How well do first-principles methods describe Bi12GeO20 (I23)?

### Lattice constant a
| source | value | notes |
|---|---|---|
| lab | 10.146 Å | cubic, 298 K |
| lab | 10.143 Å | cubic, single crystal |
| lab | 10.146 Å | single crystal |
| optB86b-vdW | 10.17 Å | calculated |
| MS2 | 10.13 Å | calculated |
| AM05 | 10.18 Å | calculated |
| rVV10 | 10.29 Å | calculated |
| PBE | 10.33 Å | calculated |
| RPBE | 10.51 Å | calculated |
| PBE+D3 | 10.18 Å | calculated |
| r2SCAN+D4 | 10.14 Å | calculated |
| BLYP | 10.55 Å | calculated |
| PBE0 | 10.21 Å | calculated |
| LDA | 9.991 Å | calculated |
| r2SCAN | 10.2 Å | calculated |
| HSE06 | 10.21 Å | calculated |
| PBEsol | 10.12 Å | calculated |

### C12
| source | value | notes |
|---|---|---|
| lab | 30.5 GPa | single crystal, 300 K |
| lab | 29.42 GPa | single crystal |
| LDA | 33.9 GPa | calculated |
| r2SCAN | 29.4 GPa | calculated |
| PBEsol | 28.7 GPa | calculated |
| vdW-DF3-opt2 | 28.5 GPa | calculated |
| r2SCANh | 29.9 GPa | calculated |
| AM05 | 24.2 GPa | calculated |
| PBE0 | 26.6 GPa | calculated |
| optB88-vdW | 28.4 GPa | calculated |
| PBE | 23.3 GPa | calculated |
| HSE06 | 26.1 GPa | calculated |
| LAK | 28.3 GPa | calculated |
| HSE06+D3 | 30.8 GPa | calculated |
| rVV10 | 29.4 GPa | calculated |
| RPBE | 17.1 GPa | calculated |

### Band gap
| source | value | notes |
|---|---|---|
| lab | 3.0 eV | optical gap, approximate absorption edge |
| HSEsol | 3.57 eV | calculated |
| HSE06 | 3.62 eV | calculated |
| PBEsol | 2.35 eV | calculated |
| PBE0 | 4.41 eV | calculated |
| r2SCAN0, on the r2SCAN structure | 4.62 eV | calculated |
| G0W0 from PBE, on the r2SCAN structure | 3.62 eV | calculated |
| GW (G0W0 from r2SCAN) | 3.82 eV | calculated |
| PBE | 2.48 eV | calculated |
| r2SCAN with spin-orbit coupling, on the r2SCAN structure | 2.62 eV | calculated |
| SCAN | 2.67 eV | calculated |
| LDA | 2.33 eV | calculated |
| HSE06 with spin-orbit coupling, on the r2SCAN structure | 3.28 eV | calculated |
| r2SCAN, corrected for spin-orbit coupling | 2.62 eV | calculated |
| r2SCAN | 2.94 eV | calculated |

### Young's modulus
| source | value | notes |
|---|---|---|
| lab | 82 GPa | - |
| revTPSS | 85.1 GPa | calculated |
| RPBE | 42.9 GPa | calculated |
| PBEsol | 85.6 GPa | calculated |
| AM05 | 77.6 GPa | calculated |
| LAK | 78.6 GPa | calculated |
| r2SCANh | 84.7 GPa | calculated |
| vdW-DF-cx | 89.7 GPa | calculated |
| LDA | 96.1 GPa | calculated |
| PBE0 | 76.1 GPa | calculated |
| rVV10 | 82.2 GPa | calculated |
| rev-vdW-DF2 | 83.8 GPa | calculated |
| HSE06 | 74.2 GPa | calculated |
| PBE | 69.5 GPa | calculated |
| r2SCAN | 84 GPa | calculated |

### Thermal expansion at 300 K
| source | value | notes |
|---|---|---|
| lab | 16.8 10⁻⁶/K | cubic |
| r2SCAN | 16 10⁻⁶/K | calculated |

### Bulk modulus
| source | value | notes |
|---|---|---|
| lab | 63.3 GPa | - |
| r2SCAN+rVV10 | 68 GPa | calculated |
| r2SCAN0 | 66 GPa | calculated |
| RPBE | 37.5 GPa | calculated |
| r2SCANh | 63.7 GPa | calculated |
| HSE06 | 56.9 GPa | calculated |
| PBEsol | 60.6 GPa | calculated |
| vdW-DF2 | 48.6 GPa | calculated |
| LDA | 69.8 GPa | calculated |
| PBE0 | 58 GPa | calculated |
| r2SCAN+D3 | 66.6 GPa | calculated |
| r2SCAN | 62 GPa | calculated |
| LAK | 58 GPa | calculated |
| PBE | 49.7 GPa | calculated |
| BLYP | 40.5 GPa | calculated |

### Longitudinal speed of sound
| source | value | notes |
|---|---|---|
| lab | 3.237 km/s | cubic, single crystal, 295 K, Hill average of single-crystal constants, adiabatic, resonance |
| lab | 3340 m/s, or 3.34 km/s | point group 23, single crystal |
| lab | 3.42 km/s | 298 K |
| r2SCAN | 3.42 km/s | calculated |

### C44
| source | value | notes |
|---|---|---|
| lab | 25.52 GPa | - |
| lab | 25.5 GPa | cubic, single crystal |
| lab | 25 GPa | single crystal |
| lab | 24.9 GPa | cubic, single crystal, 298 K |
| PBE | 21.3 GPa | calculated |
| LAK | 24 GPa | calculated |
| PBEsol | 26.7 GPa | calculated |
| BLYP | 14.2 GPa | calculated |
| r2SCAN | 25.2 GPa | calculated |
| revPBE+D3 | 27.4 GPa | calculated |
| PBE0 | 21.6 GPa | calculated |
| PBE+D3 | 26.5 GPa | calculated |
| HSE06 | 20.9 GPa | calculated |
| rVV10 | 25.7 GPa | calculated |
| RPBE | 10.5 GPa | calculated |
| optB88-vdW | 25.9 GPa | calculated |
| revPBE | 14.5 GPa | calculated |
| LDA | 29.8 GPa | calculated |

### Volume
| source | value | notes |
|---|---|---|
| lab | 15.82 Å³/atom | diffraction |
| vdW-DF3-opt2 | 15.95 Å³/atom | calculated |
| BLYP | 17.79 Å³/atom | calculated |
| PBE0 | 16.12 Å³/atom | calculated |
| LDA | 15.11 Å³/atom | calculated |
| PBE | 16.72 Å³/atom | calculated |
| SCAN | 15.88 Å³/atom | calculated |
| vdW-DF-cx | 15.67 Å³/atom | calculated |
| r2SCAN+D4 | 15.79 Å³/atom | calculated |
| r2SCAN+rVV10 | 15.67 Å³/atom | calculated |
| AM05 | 15.99 Å³/atom | calculated |
| HSE06 | 16.15 Å³/atom | calculated |
| PBEsol | 15.7 Å³/atom | calculated |
| HSE06+D3 | 15.32 Å³/atom | calculated |
| r2SCAN | 16.04 Å³/atom | calculated |

### Density
| source | value | notes |
|---|---|---|
| lab | 9.29 g/cm³ | - |
| r2SCAN+rVV10 | 9.31 g/cm³ | calculated |
| HSE06 | 9.04 g/cm³ | calculated |
| r2SCANh | 9.16 g/cm³ | calculated |
| HSEsol | 9.42 g/cm³ | calculated |
| r2SCAN | 9.1 g/cm³ | calculated |